Calculated properties

| Compound | Space group | Case | Theory | Remark | Result | measured |
|---|---|---|---|---|---|---|
| GeZr2 | P4/nmm, tetragonal | - | PET-MAD-S 1.6 (machine-learned potential) | - | shear modulus (Hill average) 39.42 GPa; Young's modulus (Hill average) 105.2 GPa; elastic constant C11 124.7 GPa; elastic constant C12 100.1 GPa; elastic constant C13 75.05 GPa; elastic constant C33 213.7 GPa | - |
| As2KMg3PZn | Pmm2, orthorhombic | - | DFT (PBEsol) | - | bulk modulus 31 GPa | - |
| OPb | Imm2, orthorhombic | ε_biax = -0.8% in the (001) plane | MACE-MPA-0 (machine-learned potential) | - | energy relative to the unstrained cell 0.576 meV/atom; mean in-plane stress, positive in tension -0.518 GPa | - |
| GaTi2 | P6_3/mmc, hexagonal | - | DFT (PBEsol) | - | formation energy -0.4 eV/atom | formation enthalpy = -117 kJ/mol (give or take 0.015, by high-temperature direct synthesis calorimetry) |
| Br6NiPt | R-3, rhombohedral | - | HSE06 hybrid DFT | not the ground state | largest spin moment on one atom 1.634 μB | - |
| double perovskite Ba2InO6Ta | - | - | evGW0@r2SCAN | - | calculated band gap 6.3 eV | - |
| H4LaY | P4/mmm, tetragonal | 1/1 SL | r2SCAN meta-GGA | - | resistivity times mean free path, ρλ (along c) 17.91 10⁻¹⁶ Ω m² | - |
| Cs5CuO2Te | P4/mmm, tetragonal | - | HSE06 hybrid DFT | - | calculated smallest direct gap 1.932 eV | - |
| MoAl2 | Cmcm | - | DFT-LDA | - | density of states within about 0.2 eV of the Fermi level 0.305 states/eV per atom | - |
| Hf2S3Se3Ti | R3, rhombohedral | - | r2SCAN meta-GGA | - | hole mass (harmonic mean over directions) 0.268 m_e | - |
| C3Nb5Ta | Cm, monoclinic | - | LAK | - | density of states within about 0.4 eV of the Fermi level 0.400 states/eV per atom | - |
| AgIrPtSc | F-43m, cubic | - | DFT-LDA | - | formation energy -0.4 eV/atom | - |
| BaMgO2 | Pnma, orthorhombic | - | DFT-LDA | - | mean electron effective mass 0.52 m_e | - |
| Be2CN4Si | I2_12_12_1, orthorhombic | - | r2SCAN meta-GGA | - | static dielectric constant 8 | - |
| CGe7 | Pm, monoclinic | - | DFT-LDA | - | volume 19 Å³/atom | - |
| BaNa2S2Se2Sn | C2, monoclinic | - | DFT (PBEsol) | without LO-TO splitting | highest zone-center phonon frequency 333 cm-1 | - |
| CsN3 | P4/mmm | - | DFT-LDA | - | formation energy -0.4 eV/atom | CsN3 (I4/mcm): formation enthalpy = -19.66 kJ/mol (298.15 K, National Bureau of Standards evaluation of thermochemical measurements) |
| Ga3AlSbP3 | Pm | - | r2SCAN meta-GGA | - | formation energy -0.4 eV/atom | - |
| BiCs2LaS4 | P2/m, monoclinic | - | SG4 | - | mean electron effective mass 0.39 m_e | - |
| AuIn2Ti | P4/mmm, tetragonal | - | optB88-vdW | - | density of states within about 0.2 eV of the Fermi level 0.578 states/eV per atom; mean Fermi velocity 4.130 10⁵ m/s | - |
| Bi2Pd | C2/m | - | WC | - | calculated band gap 0.0 eV | Bi2Pd (phase not stated): band gap = 0 eV (a metal, no gap) |
| AlBIn2P4 | I-42m, tetragonal | - | DFT (PBEsol) | doubtful | mean electronic relative permittivity 11.23; long-wavelength refractive index (mean over directions) 3.351 | - |
| GeO8Zn6 | Fm-3m, cubic | - | DFT (PBEsol) | - | formation energy -1.5 eV/atom | - |
| Mg2Y3Ag | P4/mmm | on the lattice of Mg2Sc3Ag | DFT (PBEsol) | - | resistivity from phonons at 300 K (in the basal plane) 39.42 μΩ cm; resistivity from phonons at 300 K (along c) 59.81 μΩ cm; electron-phonon coupling constant λ 0.354; electrons' mean free path at 300 K 4.506 nm | - |